First-principles data

When stannic sulfide [No. 227] is calculated with r²SCAN+rVV10, the low-frequency dielectric constant is 12.5. When SnS2 (P-3m1) is measured, the static permittivity is 6.2 (along c).
When alpha-manganese(II) molybdate is calculated with r²SCAN+U, with HSE06's ε∞, the low-frequency dielectric constant is 8.5. In experiments on it, the static permittivity is 9.32 (polycrystal, 97% dense, microwave dielectric measurement).
We ran r²SCANh on samarium orthoantimonate [No. 14] and found that its low-frequency dielectric constant is 14.2.
When ilmenite-type ZnTiO3 [R-3] is calculated with r²SCANh, the low-frequency dielectric constant is 23.5. Measurements on ZnTiO3 (R-3) find a static permittivity of 19 (microwave dielectric resonator).
When VMg₂BiO₆ [No. 62] is calculated with r2SCAN meta-GGA, the low-frequency dielectric constant is 12.1.
We ran r2SCAN meta-GGA on Ti3O3N2 [Cmcm] and found that its low-frequency dielectric constant is 39.6.
We ran r²SCANh on Zn₃SeS₂ [No. 9] and found that its low-frequency dielectric constant is 8.6.
When In2Mo3O12 [Pbcn] is calculated with r²SCANh, the low-frequency dielectric constant is 6.2.
We ran r2SCAN meta-GGA on lutetium orthoarsenate [No. 141] and found that its low-frequency dielectric constant is 9.6.
When HfBa₂O₄ [No. 139] is calculated with r2SCAN meta-GGA, the low-frequency dielectric constant is 29.1.
We ran HSEsol on CuAu-ordered InAlAs2 [P-4m2] and found that its low-frequency dielectric constant is 11.8.
When InSiS₃ [No. 162] is calculated with HSE06 hybrid DFT, the low-frequency dielectric constant is 9.5.
When magnesium metaborate [No. 60] is calculated with r²SCAN+rVV10, the low-frequency dielectric constant is 6.6.
We ran r²SCANh on InSr₂LiB₄O₁₀ [No. 14] and found that its low-frequency dielectric constant is 9.1.
When orthorhombic RbBF4 [Pnma] is calculated with HSE06 hybrid DFT, the low-frequency dielectric constant is 5.9.
We ran r²SCANh on Sc₂ZnO₄ [No. 12] and found that its low-frequency dielectric constant is 15.5.